formula & symmetry & system & functional & remark & E$_{f}$ [eV atom⁻¹] & lab value \\
\hline
CuSe (copper monoselenide) & No. 129 & - & r2SCAN+D3(BJ) & - & -0.1 & CuSe (α, P63/mmc): formation enthalpy = -39.5 kJ/mol, or -0.205 eV/atom (298.15 K, direct synthesis calorimetry) \\
CSi$_{2}$ & No. 44 & - & PBEsol & doubtful: it includes the strain energy of another functional's geometry & 0.1 & - \\
Y$_{2}$F$_{3}$Cl$_{3}$ & No. 187 & - & BLYP & doubtful: it includes the strain energy of another functional's geometry & -3.0 & - \\
Ge$_{2}$BiGaTe$_{5}$ & No. 156 & - & LDA & - & -0.1 & - \\
Hg$_{5}$CdTe$_{6}$ & No. 1 & - & r2SCAN & - & -0.2 & - \\
In$_{3}$CoNi$_{2}$ & No. 65 & - & rSCAN & doubtful: it includes the strain energy of another functional's geometry & -0.1 & - \\
HfSe2 & - & sheet & LDA & - & -1.3 & - \\
Cr$_{2}$LaSr$_{3}$O$_{8}$ & No. 38 & - & PBE+U & - & -3.0 & - \\
Ni$_{2}$YP$_{2}$ & No. 139 & - & SevenNet-l3i5 (machine-learned potential) & - & -1.0 & - \\
TiV2Co9 & R3m & - & PBE & - & -0.2 & - \\
CrZrHf$_{2}$N$_{4}$ & No. 25 & - & PBE & - & -1.4 & - \\
Zn$_{3}$BN$_{3}$ & No. 123 & - & SevenNet-0 (machine-learned potential) & - & -0.1 & - \\
ZrCoN2 & R-3m & - & SevenNet-0 (machine-learned potential) & not the ground state; doubtful: it relaxed to a cell whose proportions differ from the given one's by over 8% & -0.6 & - \\
Al$_{3}$CdPd$_{2}$ & No. 42 & - & PBE & doubtful: it includes the strain energy of another functional's geometry & -0.4 & - \\
TaAs$_{2}$ (tantalum diarsenide) & No. 139 & - & PBE+D3(BJ) & - & -0.3 & - \\
FeNi7Ge4O16 & P-1 & - & PBE+U & - & -1.7 & - \\
Hg$_{2}$CaAs$_{2}$ & No. 139 & - & PBEsol & - & -0.3 & - \\
SnSi$_{2}$ & No. 139 & - & PBE & doubtful: it includes the strain energy of another functional's geometry & 0.4 & - \\
NbCl$_{5}$ (niobium(V) chloride) & No. 71 & - & PBE & doubtful: it includes the strain energy of another functional's geometry & -0.9 & NbCl5 (C2/m): formation enthalpy = -797.1 kJ/mol (298 K) \\
ScAsSe$_{2}$Te & No. 160 & - & PBE+D3(BJ) & - & -0.7 & - \\
PbHfBa$_{2}$O$_{6}$ & No. 123 & - & LDA & doubtful: it includes the strain energy of another functional's geometry & -2.9 & - \\
AgIr$_{4}$Zr & No. 216 & - & PBE & doubtful: it includes the strain energy of another functional's geometry & -0.2 & - \\
AgTi & No. 221 & - & SevenNet-l3i5 (machine-learned potential) & - & 0.1 & AgTi (P4/nmm): formation enthalpy = -3.199 kJ/mol (powder, direct synthesis calorimetry) \\
SbB7N8 & Imm2 & - & LDA & doubtful: it includes the strain energy of another functional's geometry & -0.5 & - \\
zinc-blende SnC & F-43m & - & LDA & doubtful: it includes the strain energy of another functional's geometry & 0.8 & - \\
KLaHf2Se6 & P4/mmm & - & MACE-MPA-0 (machine-learned potential) & - & -1.4 & - \\
AlBiSb$_{2}$ & No. 115 & - & PBEsol & - & 0.2 & - \\
YCaNa$_{3}$Se$_{4}$ & No. 215 & - & SevenNet-l3i5 (machine-learned potential) & - & -1.3 & - \\
Ga4TeSeS2 & P3m1 & - & PBE+D3(BJ) & - & -0.5 & - \\
AlGaAsSb & No. 160 & - & PBE & - & -0.3 & - \\
caesium silver antimony chloride double perovskite & No. 225 & - & PBEsol & - & -1.3 & - \\
MgZnHf2O6 & R3 & - & LDA & - & -3.3 & - \\